Computed values

Formula  Symmetry  System  Theory  Remark  Result  observed
double perovskite AgRb2SbBr6  -  -  SevenNet-l3i5 (machine-learned potential)  -  volume per atom 36.0 Å³/atom  -
3R-copper indium oxide  -  -  MACE-MPA-0 (machine-learned potential)  -  frequency of the lowest Γ-point optical mode (negative values denote imaginary frequencies) 112.0 1/cm  -
Al3Ga2P4As  R3m  in the In2Al3P4As lattice  revTPSS  -  average electron effective mass 0.12 m_0  -
Ti2WHfO8  Pmm2  -  DFT (LDA)  doubtful: it includes the strain energy of another functional's geometry  E_f -3.10 eV per atom  -
Tl2V3Sc3C2  P-4m2  +1% (110) biaxial strain  DFT (LDA)  -  N(E) within ~0.2 eV of EF 0.623 states/eV per atom; spin polarisation of the electronic states near the Fermi level -2.10 %; largest on-site spin moment 1.188 μ_B  -
Sn4Ge4SeTe7  Cm  -1.5% (100) biaxial strain  DFT (r2SCAN)  -  maximum first-shell bond length around selenium 3.375 Å; out-of-plane strain normal to (100) 2.213 %  -
Ga3Pt3BC  Amm2  -  PET-OMat-S (machine-learned potential)  -  frequency of the lowest Γ-point optical mode (negative values denote imaginary frequencies) -39.71 1/cm  -
KLiTa2S6  R3  -  DFT (PBEsol)  -  harmonic mean of the directional hole effective masses 0.973 m_0  -
SnSi5C3Ge3  P3m1  -  DFT (PBEsol)  -  E_f 0.37 eV per atom  -
SnGeO4  Cmmm  +3% (010) biaxial strain  DFT (PBE)  -  strain energy per atom 31.09 meV per atom; avg. in-plane stress (+ = tension) 14.04 GPa  -
Mg2Ti3O8  P63mc  +0.75% uniaxial strain along [0001]  rigid-ion Morse (force field)  -  strain energy per atom 0.272 meV per atom; longitudinal stress in uniaxial tension (+) or compression (−) 1.025 GPa  -
MnPdAgIn  F-43m  -  revPBE  -  frequency of the lowest Γ-point optical mode (negative values denote imaginary frequencies) 98.76 1/cm  -
NbTaLi2O6  R-3  -  vdW-DF-C09  -  calculated direct gap Eg,dir 2.885 eV  -
tetragonal perovskite barium titanium oxide  -  +1.6% [001] uniaxial strain  DFT (PBE)  -  a-axis lattice constant 3.983 Å; unit-cell edge length c 4.295 Å; mass per unit volume 5.683 g/cc; average nearest-neighbor distance 2.089 Å; shortest Ba–neighbor distance in the first coordination shell 2.820 Å; maximum first-shell bond length around barium 3.041 Å  unstrained BaTiO3 (P4mm): density = 6 g/cm³ (300 K); unstrained BaTiO3 (tetragonal, P4mm): a = 3.995, c = 4.034 Å (298 K)
W3TaSe5Te3  Pm  +1.5% [100] uniaxial strain  PBE+D3(BJ)  doubtful: the cell may not be fully relaxed  cell parameter along the b axis 3.386 Å; unit-cell edge length c 13.10 Å; mass per unit volume 9.475 g/cc; average nearest-neighbor distance 2.597 Å; shortest Te–neighbor distance in the first coordination shell 2.722 Å; maximum first-shell bond length around tellurium 2.777 Å  -
Al4PAs3  Amm2  +2.25% biaxial strain parallel to (001), zero out-of-plane strain  DFT (PBEsol)  -  strain energy per atom 11.31 meV per atom; avg. in-plane stress (+ = tension) 3.488 GPa  -
IrMo2  Fm-3m  at a pressure of 3 GPa  DFT (PBE)  -  calculated band-gap energy 0.00 eV  -
BiScSe2Te  R3m  -  PET-OMat-S+D3(BJ) (machine-learned potential)  -  frequency of the lowest Γ-point optical mode (negative values denote imaginary frequencies) 45.44 1/cm  -
LiAsSe2  C2/m  relaxed from C2/m  hybrid DFT (HSE06)  -  calculated band-gap energy 0.29 eV  LiAsSe2 (Cc): band gap = 1.06 eV (powder)
indium(II) selenide  I4/mcm  -  DFT (r2SCAN)  -  E_f -0.56 eV per atom  InSe (phase not stated): formation enthalpy = -118 kJ/mol (298.15 K)
Zr2SrBaO6  Imm2  -  MACE-MPA-0 (machine-learned potential)  -  E_f -3.38 eV per atom  -
In3AsSb2  I-4m2  -0.75% biaxial strain in the (100) plane  DFT (PBEsol)  -  volume per atom 32.2 Å³/atom  -
indium monophosphide  P63mc  in the InAs lattice  DFT (PBE)  doubtful: the gap is so narrow that the bands may be crossed or inverted  calculated band-gap energy 0.14 eV  InP (P63mc): band gap = 1.42 eV (nanostructure, 300 K, photoluminescence)
HfPtS4  P2/m  -  PET-MAD-S 1.6+D3(BJ) (machine-learned potential)  -  E_f -1.12 eV per atom  -